In experiments on MnTe (P63/mmc), the ordered moment is 4.62 μB (for Mn, at 2 K, by neutron diffraction, on a single crystal). At the DFT (LDA) level, manganese(II) telluride (P6₃/mmc) shows a density of electronic states g(E) within roughly 0.2 eV on either side of the Fermi level of 0.727 states/eV per atom, a ⟨vF⟩ of 2.448 10⁵ m/s and a highest spin moment of any atom of 3.426 Bohr magnetons.

At the AM05 level, TaFeGa₅ (P4/mmm) (under biaxial strain of -2.25% in the (001) plane) (remark: doubtful: the k-mesh, or the interpolation on it, may be too coarse) shows a density of electronic states g(E) within roughly 0.2 eV on either side of the Fermi level of 0.444 states/eV per atom.

According to mBEEF, Pt3CuGe6 (R-3m) (+3% uniaxial strain along [0001], other dimensions held) has a density of electronic states g(E) within roughly 0.2 eV on either side of the Fermi level of 0.351 states/eV per atom.

According to DFT (r2SCAN), Co8Ge (I4/mmm) has a density of electronic states g(E) within roughly 0.2 eV on either side of the Fermi level of 0.702 states/eV per atom, a DOS spin polarization near EF of -54.37 % and a highest spin moment of any atom of 1.823 Bohr magnetons.

According to DFT (PBEsol), Ta5Nb (P-3m1) (-0.75% uniaxial strain along [0001]) has a density of electronic states g(E) within roughly 0.2 eV on either side of the Fermi level of 1.263 states/eV per atom, a strain energy Es of 0.613 meV/atom and a uniaxial normal stress (compression negative) of -1.459 GPa.

At the DFT (PBEsol) level, Ti₂NbVSi₄ (Pmmm) shows a density of electronic states g(E) within roughly 0.2 eV on either side of the Fermi level of 0.563 states/eV per atom.

According to DFT (PBEsol), IrNi₆Au (P4/mmm) (cell parameters taken from IrNi₆Cu) has a density of electronic states g(E) within roughly 0.2 eV on either side of the Fermi level of 1.606 states/eV per atom, a DOS spin polarization near EF of -14.54 % and a highest spin moment of any atom of 0.361 Bohr magnetons.

At the DFT (r2SCAN) level, VAu₂Ag₆ (C2/m) (remark: not the ground state) shows a density of electronic states g(E) within roughly 0.2 eV on either side of the Fermi level of 0.404 states/eV per atom, a DOS spin polarization near EF of 24.80 % and a highest spin moment of any atom of 2.565 Bohr magnetons.

According to HSE12, ZrSc2Pt3Hg3 (Amm2) has a density of electronic states g(E) within roughly 0.2 eV on either side of the Fermi level of 0.483 states/eV per atom.

At the DFT (LDA) level, SrPdIrAl₅ (Imm2) shows a density of electronic states g(E) within roughly 0.2 eV on either side of the Fermi level of 0.404 states/eV per atom.

According to r2SCAN+rVV10, InB₄P₃Sb₂ (R3m) has a density of electronic states g(E) within roughly 0.2 eV on either side of the Fermi level of 0.061 states/eV per atom.

At the DFT (LDA) level, LaRuGe₃ (I4mm) (cell parameters taken from LaFeGe₃) shows a density of electronic states g(E) within roughly 0.2 eV on either side of the Fermi level of 0.372 states/eV per atom.

At the DFT (PBEsol) level, Co₂AuCuSn₄ (P3̄m1) shows a density of electronic states g(E) within roughly 0.2 eV on either side of the Fermi level of 0.604 states/eV per atom, a G_Hill of 47.98 GPa, an E_VRH of 126.7 GPa, a second-order elastic constant C11 of 165.5 GPa, a second-order elastic constant C12 of 98.43 GPa and a second-order elastic constant C13 of 81.58 GPa.

At the DFT (r2SCAN) level, Sc₂Cu₂Al (P4/mbm) (remark: doubtful: the k-mesh, or the interpolation on it, may be too coarse) shows a density of electronic states g(E) within roughly 0.2 eV on either side of the Fermi level of 0.694 states/eV per atom.

At the hybrid DFT (HSE06) level, PuAu₅ (P6/mmm) shows a density of electronic states g(E) within roughly 0.2 eV on either side of the Fermi level of 0.477 states/eV per atom, a DOS spin polarization near EF of 35.05 % and a highest spin moment of any atom of 5.046 Bohr magnetons.

According to r2SCAN-L, Hf₆CN₂ (P3̄1m) ((101̄0) plane strained biaxially by -1.5%, remaining dimensions unchanged) has a density of electronic states g(E) within roughly 0.2 eV on either side of the Fermi level of 0.808 states/eV per atom.

According to PBEsol+SOC, Fe₂PtB₂ (P4/mbm) has a density of electronic states g(E) within roughly 0.2 eV on either side of the Fermi level of 0.711 states/eV per atom, a highest spin moment of any atom of 1.884 Bohr magnetons and a highest atom-resolved orbital moment mL in absolute value of 0.027 Bohr magnetons.

At the DFT (r2SCAN) level, Nb₆C (P3̄1m) shows a density of electronic states g(E) within roughly 0.2 eV on either side of the Fermi level of 0.917 states/eV per atom.

At the r2SCAN+D3(BJ) level, TaPt₂S₂Se₄ (P3m1) (under uniaxial strain of +2% in the [112̄0] direction, other dimensions fixed) shows a density of electronic states g(E) within roughly 0.2 eV on either side of the Fermi level of 0.262 states/eV per atom, a strain energy Es of 3.981 meV/atom and a uniaxial normal stress (compression negative) of 3.007 GPa.

According to vdW-DF, V₂CrTe₆ (C2/m) has a density of electronic states g(E) within roughly 0.2 eV on either side of the Fermi level of 0.682 states/eV per atom, a DOS spin polarization near EF of 66.73 % and a highest spin moment of any atom of 2.790 Bohr magnetons.

At the hybrid DFT (HSE06) level, BaCo₃Ni₂ (P6/mmm) (remark: doubtful: the cell isn't fully relaxed) shows a density of electronic states g(E) within roughly 0.2 eV on either side of the Fermi level of 0.334 states/eV per atom, a DOS spin polarization near EF of -41.25 % and a highest spin moment of any atom of 2.083 Bohr magnetons.

According to HSEsol, MoRuCoAl (Pmmm) has a density of electronic states g(E) within roughly 0.2 eV on either side of the Fermi level of 0.252 states/eV per atom, a DOS spin polarization near EF of 45.40 % and a highest spin moment of any atom of 1.750 Bohr magnetons.

At the DFT (r2SCAN) level, Ba₂IrAu (R3m) (under biaxial strain of -1.2% in the (0001) plane) (remark: doubtful: the average over energy may be far from the value at the Fermi level itself, and can even change the other way) shows a density of electronic states g(E) within roughly 0.2 eV on either side of the Fermi level of 0.665 states/eV per atom.

At the DFT (r2SCAN) level, TiSnTaS₆ (P3m1) (+1% axial strain in the [112̄0] direction) shows a density of electronic states g(E) within roughly 0.2 eV on either side of the Fermi level of 0.313 states/eV per atom.